With r²SCAN+rVV10, we obtain for CrB-type LaGa [Cmcm] a formation enthalpy of -0.7 eV/atom.
With optB86b-vdW, we obtain for orthorhombic SrMgH2F2 [Cmc21, no. 36] a formation enthalpy of -2.2 eV/atom.
With r²SCAN, we obtain for Heusler Cu2ZrAl [Fm-3m] an energy width of the hyperbolic regime of 0.00 eV, a C* (CIE L*C*h) of 10, a lightness index L* of 73, an a* (+ red, − green) of 4, a color coordinate b* of 9 and a minimum plasma energy over polarizations of 5.47 eV.
With r²SCAN+rVV10, we obtain for orthorhombic YNiSi3 [Cmmm, no. 65] a volume of 16 Å^3/atom. Experiment gives YNiSi3 (Amm2) a volume of 16.59 Å³/atom (diffraction).
Calculations on 1T-ZrTe2 with r²SCAN+D4, for the best-conducting or the mean polarisation yield an interband onset energy (interband ε₂ = 1, best-conducting or average polarisation) of 0.65 eV.
Calculations on monoclinic MgBe2Cl6 [P21/c, no. 14] with r²SCAN yield an electronic contribution to the dielectric constant of 2.80.
With PBEsol, with the gap widened to HSE06's, we obtain for rhombohedral TlSmSe2 [R-3m, no. 166] (carriers: both) (remark: 4f levels left out) an optical dielectric constant ε_∞ with the gap opened to match HSE06 of 7.6 and a static relative permittivity ε_r with the bandgap opened to match HSE06 of 25.7.
With an optimally tuned hybrid (PBE-based), we obtain for cubic CaZnSn [F-43m, no. 216] a tuned SR EXX fraction of 17.2 % and a ⟨r²⟩ − ⟨r⟩² of the Wannier function used for tuning of 4.94 Å².
With r²SCAN+rVV10, we obtain for Te7O12F4 [P1] a minimum optical phonon frequency at q = 0 of 29 cm⁻¹, a highest optical phonon frequency for q → 0 including the nonanalytic term of 828 cm⁻¹ and a smallest eigenvalue of the total (electronic + ionic) static dielectric tensor of 13.28.
Calculations on Al2CTe [I-42d] with HSE06 yield a theoretical smallest direct gap of 1.38 eV.
With r²SCAN+rVV10, we obtain for Ga2TeS2 [Cc] a crystal density of 4.54 g/cm3 and an E_coh per atom of 3.57 eV/atom.
Calculations on NaNH2 [Fddd] with r²SCAN+D3 yield a net magnetic moment μ of 0.0 Bohr magnetons per atom.